Computed values

crystal; symmetry; system; measured; method; remark; computed band gap [eV]
GaB₄As₃PSb; No. 1; -1.6% axial strain in the [100] direction; -; DFT (PBEsol); -; 0.8
TlLi₂AsBr₆; No. 148; using the Li₂TlSbBr₆ cell parameters; -; HSE06 hybrid DFT; -; 3.3
2H beta-gallium(II) selenide; -; (101̄0) in-plane biaxial strain of -1%; unstrained GaSe (P63/mmc): band gap = 1.92 eV (powder, diffuse reflectance); DD-RSH-CAM; -; 2.2
gallium antimonide (GaSb); -; P = 3 GPa; GaSb (zincblende, F-43m) at ambient pressure: band gap = 0.81 eV (4 K); DFT (PBEsol); -; 0.4
europium nickel silicide EuNi₂Si₂; No. 139; -; -; r2SCAN meta-GGA; -; 0.0
boron monoselenide (BSe); No. 166; ε_biax = +1.6% in the (0001) plane, all other strains zero; -; GW (G₀W₀@r²SCAN); doubtful: a control may not isolate what it is meant to, or may not be quite as described; 2.7
strontium zinc oxide Sr₂ZnO₃; No. 71; -; -; r2SCAN meta-GGA; -; 2.8
HfSnO4; P21/m; -; -; DFT (PBEsol); -; 2.7